Simulation summary

We ran PBEsol+D3 on InSe [Pnnm, #58] and found that its atomic volume is 25.2 Å^3/atom. We ran r2SCAN+rVV10 on Ge11Sn5 [Pm, #6] and found that its atomic volume is 26.4 Å^3/atom. When CsO4Se [I41/amd, #141] is calculated with SevenNet-l3i5 (machine-learned potential), the atomic volume is 21.6 Å^3/atom. When STeW [P63mc, #186] is calculated with PBE+D3(BJ), the atomic volume is 20.4 Å^3/atom. Measurements on BaO3Ti (Pm-3m) find a volume of 12.86 Å³/atom (diffraction). When cubic BaO3Ti [Pm-3m, #221] is calculated with DFT-PBEsol, the atomic volume is 12.6 Å^3/atom. We ran MACE-MPA-0+D3(BJ) (machine-learned potential) on InGaSSe [P63mc] and found that its atomic volume is 26.2 Å^3/atom. In experiments on Ag (Fm-3m), the volume is 17.05 Å³/atom (293 K, diffraction). When Ag [R-3m, #166] is calculated with DFT (r2SCAN), the atomic volume is 17.3 Å^3/atom. When C2HfZr [P4/mmm, #123] is calculated with DFT-PBEsol, the atomic volume is 12.5 Å^3/atom. When Co3Fe2Ni6Ru [Cm, #8] is calculated with MACE-MPA-0 (machine-learned potential), the atomic volume is 11.4 Å^3/atom. We ran PBEsol+D3(BJ) on AlGa3P4 [P-43m, #215] and found that its atomic volume is 20.1 Å^3/atom. We ran r2SCAN+D3(BJ) on Mo2Se3Te3W [Cm, #8] and found that its atomic volume is 22.8 Å^3/atom. When SSeZn2 [P63mc, #186] is calculated with Stillinger-Weber (force field), the atomic volume is 21.4 Å^3/atom. When CGe3Si4 [P-43m, #215] is calculated with rSCAN, the atomic volume is 18.1 Å^3/atom. When NiCuZn2 [P4/mmm] is calculated with DFT-PBE, the atomic volume is 12.5 Å^3/atom. Experimentally, LaGaO3 (Pnma) has a volume of 11.78 Å³/atom (diffraction). When LaGaO3 [I4/mcm] is calculated with DFT-PBEsol, the atomic volume is 11.6 Å^3/atom. When AsGa4In2N5 [Cm, #8] is calculated with PET-OMat-S (machine-learned potential), the atomic volume is 14.8 Å^3/atom.